Calculated properties

AgGa2AsTe2 [I-4m2] by r2SCAN -> mean atomic volume 27.9 Å³/atom
Mg2Sc2Cu [I4/mmm], -1.5% uniaxial strain along [100] by HSE06 -> mean atomic volume 20.9 Å³/atom
Pd7Au [Fm-3m] by r2SCAN+SOC -> mean atomic volume 15.2 Å³/atom
NbRuIrCo [Pmmm, #47], at 1.5 GPa by HISS -> mean atomic volume 13.3 Å³/atom
RbInC2O6 [R-3, #148] by r2SCAN+D3(BJ) -> mean atomic volume 13.9 Å³/atom
CaZn5Te6 [P-31m, #162] by PET-OMat-S (machine-learned potential) -> mean atomic volume 25.8 Å³/atom
NbWB [Cmcm, #63] by PET-MAD-S 1.6 (machine-learned potential) -> mean atomic volume 12.9 Å³/atom
HfPdAgAl [F-43m, #216] by PBEsol -> mean atomic volume 16.6 Å³/atom
Cs4KCuO2S [P4/mmm, #123] by r2SCAN -> mean atomic volume 33.6 Å³/atom
MgMnP [P4/nmm, #129] by MACE-MPA-0 (machine-learned potential) -> mean atomic volume 14.4 Å³/atom
Sr2Mg2Pt2Si3Ge [C2, #5] by HSE03 -> mean atomic volume 19.7 Å³/atom
Ti3CuRh2 [P4/mmm] by BEEF-vdW -> mean atomic volume 15.0 Å³/atom
BeAg2GeSe4 [I-42m] by HSE06 -> mean atomic volume 23.1 Å³/atom
LiAg3I4 [I-42m, #121] by PBEsol+D3 -> mean atomic volume 32.6 Å³/atom
Sr2ZrSnO6 [Pm, #6] by r2SCANh -> mean atomic volume 18.3 Å³/atom
Hf2VMo2 [R-3m, #166], +3.6% uniaxial strain along [11-20] by PET-OMAD-S (machine-learned potential) -> mean atomic volume 17.0 Å³/atom
Ir2Si3 [P-3m1, #164] by revTPSS -> mean atomic volume 14.4 Å³/atom
TaPt [Cmcm, #63], +1.5% biaxial strain in the (010) plane by EAM (force field) -> mean atomic volume 17.3 Å³/atom
NaMoAl2F6 [Fm-3m, #225] by r2SCAN+rVV10 -> mean atomic volume 15.2 Å³/atom
antiferroelectric KCN by PET-MAD-S 1.6+D3(BJ) (machine-learned potential) -> mean atomic volume 22.3 Å³/atom
MoSi [P4/nmm] by r2SCAN -> mean atomic volume 14.0 Å³/atom
In2Al3Sb5 [R3m] by r2SCAN -> mean atomic volume 31.7 Å³/atom
BaSr3Li3AgAs4 [Cm, #8] by PET-MAD-S 1.6 (machine-learned potential) -> mean atomic volume 24.9 Å³/atom
Lu2Hf2O7 [C2/m] by MACE-MPA-0 (machine-learned potential) -> mean atomic volume 15.8 Å³/atom
CaSiP2O8 [C2/m, #12] by PBEsol -> mean atomic volume 11.0 Å³/atom
Zr6CN5 [P-3m1, #164] by r2SCAN -> mean atomic volume 12.2 Å³/atom
Li2Ba2ZrS5 [C2/m, #12], -0.5% biaxial strain in the (001) plane by PET-MAD-S 1.6 (machine-learned potential) -> mean atomic volume 23.4 Å³/atom
W2Se3Te [P3m1], +3% biaxial strain in the (0001) plane by r2SCAN+rVV10 -> mean atomic volume 22.8 Å³/atom
LiBiF6 [P312, #149] by r2SCAN -> mean atomic volume 12.9 Å³/atom [expt.: LiBiF6 (R-3): volume = 13.55 Å³/atom (diffraction)]
TiWGe2Si2 [C2, #5] by r2SCAN -> mean atomic volume 14.6 Å³/atom
orthorhombic RuB2, +1% biaxial strain in the (100) plane by r2SCAN -> mean atomic volume 9.1 Å³/atom [expt.: unstrained RuB2 (Pmmn): volume = 8.97 Å³/atom (diffraction)]
SrSnN [P4/nmm] by r2SCAN+rVV10 -> mean atomic volume 21.0 Å³/atom